First-principles data

CsMnC3N3 (Fm-3m), -2.25% uniaxial strain along [111], other dimensions held by OFR2 => magnetization M 0.12 μB per atom
GeSi13 (Cm), +1.6% uniaxial strain along [010], other dimensions held by GFN1-xTB (tight binding) => theoretical Eg (direct) 0.562 eV
Sr3Al3Ge2TaO14 (P321) by DD-RSH-CAM => theoretical bandgap energy 8.02 eV
HfRu4Zn2Ge (P4/mmm) by MACE-MPA-0 (machine-learned potential) => Hill-averaged shear modulus GH 83.74 GPa, Hill-averaged Young's modulus 218.8 GPa, stiffness matrix element C11 279.4 GPa, stiffness matrix element C12 129.9 GPa, stiffness matrix element C13 142.0 GPa, stiffness matrix element C33 312.6 GPa
Ca2LuSbO6 (C2/m) by MACE-MPA-0 (machine-learned potential) (remark: without LO-TO splitting) => highest phonon wavenumber at q = 0 (without LO–TO splitting) 716 cm^-1
HfTiCoIn (P4mm), -1% uniaxial strain along [110] by SevenNet-l3i5 (machine-learned potential) => E_strain 0.431 meV/atom, uniaxial stress σ (positive in tension) -0.792 GPa
FeCoSi (P63/mmc) by rev-vdW-DF2+SOC => magnetization M 0.75 μB per atom
ScAl2BN4 (P2/m), on the lattice of GaAl2BN4 by hybrid DFT (HSE06) => theoretical Eg (direct) 3.022 eV
ZrMnNi4Te6 (Pm) by r²SCAN+rVV10 (remark: doubtful) => ΔEf -0.43 eV atom⁻¹
Nb2GeAs3 (P-4m2) by DFT (r2SCAN) => crystallographic density Dx 7.698 g/cm^3, mean NN distance 2.690 Å, a-axis length 3.646 Å, lattice parameter c 7.843 Å, ⟨dNN⟩ (Nb site, 9-fold coordination) 2.752 Å
Zn2GeAs3 (Cm) by DFT (r2SCAN) => near-Fermi-level density of states (DOS, window half-width ≈ 0.2 eV) 0.347 states/eV per atom
theta-aluminum(III) oxide (C2/m) by DFT (r2SCAN) => average volume per atom 9.4 Å³ per atom [experiment: volume = 9.37 Å³/atom (diffraction)]
LiLuS2 (R-3m), -3% biaxial strain in the (0001) plane by DFT (PBEsol) => conduction-band effective mass 0.38 m_e
Sn2NbSe5S (Cm) by rev-vdW-DF2 => average volume per atom 25.2 Å³ per atom
ZrMo2SiC4 (P3m1) by PET-OMAD-S (machine-learned potential) => lowest zone-centre optic mode frequency (negative when imaginary) 92.27 cm^-1
Mo3VS8 (Pmm2) by MS-PBEl => near-Fermi-level density of states (DOS, window half-width ≈ 0.4 eV) 0.277 states/eV per atom
elemental nitrogen (C2221), at 1 GPa by rev-vdW-DF2 => median energy of optical transitions 10.63 eV
Hf2NbSi2Ge (Cmmm) by r²SCAN+SOC => average volume per atom 17.2 Å³ per atom
Ca2Zn7Al (P-4m2) by SevenNet-0 (machine-learned potential) (remark: without LO-TO splitting) => highest phonon wavenumber at q = 0 (without LO–TO splitting) 218 cm^-1
RuZrNbN2 (R3m) by DFT (r2SCAN) => near-Fermi-level density of states (DOS, window half-width ≈ 0.2 eV) 0.542 states/eV per atom
TiMnO4 (P21/c), +2% biaxial strain in the (001) plane by hybrid DFT (HSE06) => magnetization M 0.00 μB per atom
C8H10N14O4 (P-1), -1% biaxial strain in the (001) plane by HSE06+D3 => maximum first-shell H–neighbour separation r_max 1.085 Å
LuSe2 (Pma2) by hybrid DFT (HSE06) => theoretical bandgap energy 0.53 eV
Co4PdSi5 (P4/m) by SevenNet-l3i5 (machine-learned potential) => lowest zone-centre optic mode frequency (negative when imaginary) 14.35 cm^-1